Simulation summary

formula; space group; system; measured; theory; result
Ga1 Mg4 Nb1 O8; F-43m; -; -; TPSSh; calculated lowest direct bandgap 4.582 eV
Hf2 Pt2 Sb1 Tl1; I-42d; with the lattice vectors of Hf₂Pt₂AlSb; -; GGA-PBEsol; calculated lowest direct bandgap 0.845 eV
Cl4 Cs2 Mg1; I4/mmm; with the lattice vectors of Cs₂CdCl₄; -; MN12-SX; calculated lowest direct bandgap 5.332 eV
B3As2Sb; I-4m2; -; -; OFR2; calculated lowest direct bandgap 0.911 eV
chalcopyrite BeCN₂; I-42d; -; -; HLE16; calculated lowest direct bandgap 4.803 eV
zircon-type hafnium orthosilicate; -; +3% (001) biaxial strain; -; HSE; calculated lowest direct bandgap 7.126 eV
SrCu2SiS3Se; P1; +0.8% biaxial strain in the (001) plane; -; HSE; calculated lowest direct bandgap 2.622 eV
NaBaLaWO6; F-43m; -; -; HSE; calculated lowest direct bandgap 3.955 eV
Ba1 Ca1 Se4 Ti1; P4/nbm; -; -; HSE; calculated lowest direct bandgap 2.891 eV
As1 In1 Li1; P-3m1; -; -; HSE; calculated lowest direct bandgap 0.476 eV
As1 Na1 Zn1; P-6m2; -; -; HSE; calculated lowest direct bandgap 1.057 eV
ordered Hg₀.₈Zn₀.₂S; I-4m2; [100] axis strained uniaxially by +0.5%; -; HSE; "calculated lowest direct bandgap 0.751 eV; energy difference ΔE with respect to the unstrained lattice 0.108 meV/atom; axial stress under uniaxial loading (tensile positive) 0.282 GPa"
ordered In₀.₇₅Al₀.₂₅N; R3m; -; -; r²SCAN; calculated lowest direct bandgap 0.433 eV
Ba2 O6 Sc1 Ta1; Amm2; -; Ba2 O6 Sc1 Ta1 (Fm-3m): band gap = 4.66 eV (powder, diffuse reflectance); RS-DDH; calculated lowest direct bandgap 3.516 eV
Bi6 Cd4 O13; Amm2; with the lattice vectors of Ca₄Bi₆O₁₃; -; HISS; calculated lowest direct bandgap 3.474 eV
2H-tungsten diselenide; P6₃/mmc; -; smallest direct gap = 1.62 eV (300 K, piezoreflectance); HISS; calculated lowest direct bandgap 2.124 eV
As2 Ga4 N1 Sb1; I-42m; -; -; HSE; "calculated lowest direct bandgap 0.978 eV; hole eff. mass (directional harmonic avg.) 0.211 m0"
epsilon-indium monoselenide; P-6m2; -1.2% (0001) biaxial strain; unstrained InSe (P-6m2): band gap = 1.31 eV (4 K, near-band-edge photoluminescence peak); r2SCAN+D3(BJ); calculated lowest direct bandgap 1.059 eV
Ca1 Cu2 S2; P-3m1; -; -; DD-RSH-CAM; calculated lowest direct bandgap 2.959 eV
Hg1 S2 Se2 Zn3; Pmm2; -; -; BEEF-vdW; calculated lowest direct bandgap 0.606 eV
PI3; P-1; -; -; HSE06+D3(BJ); calculated lowest direct bandgap 2.670 eV
Ba1 Bi2 O4; R-3m; -; -; GW (G0W0 from r2SCAN); calculated lowest direct bandgap 3.779 eV
Bi1 Cl6 Li1 Rb2; Fm-3m; -; -; CAM-B3LYP; calculated lowest direct bandgap 7.755 eV
Cd2 O8 Sn3; C2/m; -; -; HSE; "calculated lowest direct bandgap 2.924 eV; shear modulus (VRH average) 39.78 GPa; VRH-averaged elastic modulus E 107.5 GPa; VRH Poisson's ratio 0.351; longitudinal wave velocity of the polycrystalline aggregate 5.105 km s⁻¹; aggregate shear-wave velocity VS 2.448 km s⁻¹"
B1 O3 Sb1 Sr3; P6₃/mmc; -; -; LDA; calculated lowest direct bandgap 2.198 eV
ordered ZnS₀.₅Se₀.₅; Pmc2₁; -; -; B1WC; calculated lowest direct bandgap 2.741 eV
CsGaH4; F-43m; -; -; HSE; calculated lowest direct bandgap 5.886 eV
ordered Mg₀.₂Cd₀.₈Te; I-4m2; -; -; sX-LDA; calculated lowest direct bandgap 1.432 eV
Ca2CO4; Pnma; on the lattice of Ca2SiO4; -; RS-DDH; calculated lowest direct bandgap 6.598 eV
K2H6GeO6; R-3; -; -; HSE; calculated lowest direct bandgap 6.245 eV
Cd4 Hg3 Mg1 Se8; P3m1; with the lattice vectors of MgCd₄Hg₃S₈; -; r²SCAN; calculated lowest direct bandgap 0.517 eV
Ba2AgAsO6; I4/m; on the lattice of Ba2AgSbO6; -; HSE; calculated lowest direct bandgap 1.681 eV